crystal  space group  case  experimental value  theory  volume per atom [Å³ per atom]
AlGaIn2Se6  P1  -  -  MACE-MPA-0 (machine-learned potential)  28.9
BrCsI2Sn  P4/mmm  +2.4% (001) biaxial strain  -  revPBE  51.2
PdPt  I4_1/amd  -  -  LDA  14.4
Ag5CuSn2  P2_1/m  -  -  PET-OMat-S (machine-learned potential)  18.7
SSe3Sn4  Pm  -  -  LDA  24.7
cubic CaHfO3  -  under 6 GPa  -  PBE  13.5
Si6Ta2Ti  C222  uniaxial [010] strain of -3%  -  r2SCAN  14.0
alpha-Ga2O3  -  -  Ga2O3 (C2/m): volume = 10.44 Å³/atom (273 K, diffraction)  WC  9.9
Hf3N4V  Pm-3m  -  -  MACE-MPA-0 (machine-learned potential)  11.1
Cd4SSeTe2  Pm  under 1 GPa  -  Stillinger-Weber (force field)  29.3
AlO6ScY2  P-6m2  under 6 GPa  -  PET-OMAD-S (machine-learned potential)  12.1
SiC  R-3m  +1.6% uniaxial strain along [11-20]  unstrained SiC (R3m): volume = 10.33 Å³/atom (diffraction)  AM05  11.2